Measurements on NaLiHSiB3O8 (P21/c) find a volume of 9.90 Å³/atom (298 K, diffraction). LAK predicts that NaLiHSiB3O8 [P21/c] has a volume per atom of 9.8 Å³ per atom.
When SnSe2 (P-3m1) is measured, the formation enthalpy is -125 kJ/mol (298 K). BEEF-vdW gives 1T-tin(IV) selenide [P-3m1] an E_form of -0.33 eV atom⁻¹.
r2SCAN+rVV10 gives monoclinic double perovskite Sr2InNbO6 an energy of cohesion of 6.00 eV atom⁻¹.
As measured, OsAs2 (Pnnm) has a = 5.412, b = 6.19, c = 3.013 Å (diffraction, on the paper's own axes). PBE+D3 predicts that omeiite (OsAs2) [Pnnm] has a lattice constant a of 5.429 angstrom, a unit cell dimension b of 6.201 angstrom and a lattice parameter c of 3.011 angstrom.